Simulation summary

InAl3N4 (space group P3m1) (at 4 GPa) was studied in PBEsol, where its volume equals 11 Å³/atom.

Within r2SCAN+SOC, Na2MgSnTe4 (space group P2/m) is found to have a volume of 30 Å³/atom.

Within PET-OMAD-S (machine-learned potential), MgPb3SnS5 (space group R3m) (-3.6% [0001] uniaxial strain) is found to have a volume of 23 Å³/atom.

ZnTe (space group F-43m) (at 4 GPa) was studied in PET-OMat-S (machine-learned potential), where its volume equals 27 Å³/atom. In the lab, ZnTe (F-43m) at ambient pressure shows a volume of 28.08 Å³/atom (diffraction).

AcLu3O6 (space group Cm) was studied in r²SCAN, where its volume equals 14 Å³/atom.

Pd5Mn (space group Cmmm) was studied in HSE06, where its volume equals 15 Å³/atom.

Within PBEsol, Ti2ZnGe3 (space group Amm2) (under biaxial strain of +1% in the (100) plane) is found to have a volume of 16 Å³/atom.

Hf3TaC4 (space group Cmmm) was studied in optB88-vdW, where its volume equals 12 Å³/atom.

HgZn2S2Te (space group Imm2) was studied in BEEF-vdW, where its volume equals 26 Å³/atom.

Within r²SCAN, CrNiF6 (space group R-3) is found to have a volume of 11 Å³/atom.

Within r2SCAN+SOC, ZrSc7Sb4 (space group I-42m) is found to have a volume of 23 Å³/atom.

Within r²SCAN, kesterite-type Cu2ZnSnS4 (-4.5% [001] uniaxial strain) is found to have a volume of 20 Å³/atom. As measured, unstrained Cu2ZnSnS4 (I-4) has a volume of 20.02 Å³/atom (293 K, diffraction).